Simulation summary

Formula	Space group	Case	Method	Remark	Mean electron mass [m_e]	expt.
SnC	P63mc	-0.8% uniaxial strain along [11-20]	r2SCAN	-	0.10	-
monoclinic C6H2Br4	P2_1/c	-	LDA	-	1.42	-
monoclinic C28H10F8Se4	P2_1/c	in the C28H10F8S4 lattice	r2SCAN+D3(BJ)	doubtful	3.15	-
monoclinic ordered Zr2FePtSb0.5As1.5	C2	ε_biax = -3% in the (100) plane	PBEsol	doubtful	0.60	-
B8 MgTe	-	+0.5% [1-100] uniaxial strain	HLE17	-	0.31	-
orthorhombic AlKTe2	Cccm	-	r2SCAN	-	0.71	-
cubic GeLiRhTi	F-43m	in the LiHfRhGe lattice	r2SCAN	-	0.86	-
cubic double perovskite Ba2BiO6Ta	-	-	PBEsol	-	0.71	-
cubic Ca3O6W	Fm-3m	-	mBJ	doubtful	1.17	-
rhombohedral AuO2Rh	R-3m	[1-100], [0001] shear strain component = +5.4%	LDA	doubtful: the gap is so narrow that the bands may be inverted	0.52	-
trigonal ordered Al0.5In0.5SiTe3	P312	-	r2SCAN+D3(BJ)	-	0.27	-
rhombohedral C3H12AlN	R3m	under 3 GPa	HSE06+D3	-	1.67	-
MnSnCl6	P312	-	mTASK	not the ground state	0.46	-
monoclinic AgMgO2PS2	C2	-	r2SCAN	-	0.39	-
monoclinic AlGa2P3	Cm	under 3 GPa	r2SCAN	doubtful	0.29	-
tetragonal Ba4Hf3O10	I4/mmm	-	PBEsol	-	0.49	-
bismuthinite (Bi2S3)	Pnma	+3% biaxial strain in the (100) plane, other dimensions held	r2SCAN+rVV10	-	0.41	Bi2S3 (Pnma): electron mass = 0.76 m_e (polycrystal, 3.4e+19 carriers per cm³, 295 K)
rhombohedral ordered Cd0.6Zn0.4Se0.4Te0.6	R3m	-	PBEsol	-	0.06	-
rhombohedral CsF6Os	R-3m	+1% [1-100] uniaxial strain	HSE06	doubtful	6.16	-
monoclinic Li4OS5Sn2	Cm	-	r2SCAN	-	0.35	-
MgCdZnTe3	P63mc	-	PBEsol	-	0.10	-
monoclinic C12H6N2O2S	P2_1/c	under 2 GPa	r2SCAN+D3(BJ)	-	3.98	-
monoclinic Ga2SSe2	Cm	in the Sb2Se2S lattice	HSE06	doubtful: a control may not isolate what it is meant to, or may not be quite as described	0.13	-
tetragonal As2AuCuSr4	P4/mmm	-	r2SCAN	-	0.16	-